compound & space group & case & method & remark & result & experiment \\
\hline
CsCdAs3O6 & R3 & - & mBJ & doubtful & directionally averaged hole effective mass (harmonic mean) 1.221 m_e & - \\
L11 CoPt & R3̄m & nonmagnetic calculation & DFT (PBE) & - & electronic density of states near the Fermi level (within about 0.4 eV) 2.120 states/eV per atom & - \\
PtCo₂Al₆ & Immm & with the lattice vectors of PtCo₂Si₆ & DFT (r2SCAN) & - & electronic density of states near the Fermi level (within about 0.2 eV) 0.508 states/eV per atom & - \\
trigonal Te & P3₂21 & - & r2SCAN+D4 & - & V/N 34.6 Å³/atom & volume 33.99 Å³/atom (diffraction) \\